Simulation summary

rigid-ion Morse (force field) run on Ruddlesden-Popper Sr2SnO4 in I4/mmm, No. 139, -2% uniaxial deformation along [110] finished: volume = 14.9 Å³ per atom
r²SCAN run on Ca2Co2O5 in P4/mmm (remark: not the ground state) finished: volume = 11.2 Å³ per atom; vs experiment: Ca2Co2O5 (Pbcm): volume 11.94 Å³/atom (100 K, diffraction)
r2SCAN+D3(BJ) run on orthorhombic Mo3ReS6Te2 in Imm2, No. 44 finished: volume = 19.6 Å³ per atom
PBEsol run on tetragonal MgLa3Ce3Sn in P-4m2, No. 115, (110) biaxial strain, ε = +3% finished: volume = 29.6 Å³ per atom